hexagonal NbSi2: calculated and measured properties

### Lattice constant a
| source | value | notes |
|---|---|---|
| PBEsol | 4.769 Å | calculated |
| PBE | 4.813 Å | calculated |
| r2SCAN | 4.796 Å | calculated |
| experiment | 4.8 Å | C40 |
| experiment | 4.795 Å | hexagonal |

### Resistivity at 300 K
| source | value | notes |
|---|---|---|
| PBEsol | 32.27 μΩ cm | calculated |
| r2SCAN | 31 μΩ cm | calculated |
| experiment | 50.4 μΩ cm | hexagonal |
| experiment | 50 μΩ cm | - |
| experiment | 52 μΩ cm | 293 K, argon-arc melted |

### Poisson's ratio
| source | value | notes |
|---|---|---|
| PET-OMAD-S (machine-learned potential) | 0.204 | calculated |
| r2SCAN | 0.176 | calculated |
| PET-OMat-S (machine-learned potential) | 0.21 | calculated |
| PBEsol | 0.185 | calculated |
| experiment | 0.18 | 295 K, resonant ultrasound |
| experiment | 0.183 | single crystal, resonant ultrasound spectroscopy |

### Plasma energy
| source | value | notes |
|---|---|---|
| r2SCAN | 3.44 eV | calculated |
| experiment | 2.3 eV | optical |

### C44
| source | value | notes |
|---|---|---|
| PET-OMat-S (machine-learned potential) | 117 GPa | calculated |
| r2SCAN | 144 GPa | calculated |
| PBEsol | 138.6 GPa | calculated |
| PET-OMAD-S (machine-learned potential) | 112.2 GPa | calculated |
| PBE | 133.1 GPa | calculated |
| experiment | 145.3 GPa | single crystal, resonant ultrasound spectroscopy |

### C12
| source | value | notes |
|---|---|---|
| PET-OMat-S (machine-learned potential) | 72.82 GPa | calculated |
| r2SCAN | 68.08 GPa | calculated |
| PBEsol | 75.54 GPa | calculated |
| PBE | 69.39 GPa | calculated |
| PET-OMAD-S (machine-learned potential) | 58.32 GPa | calculated |
| experiment | 75.9 GPa | single crystal, resonant ultrasound spectroscopy |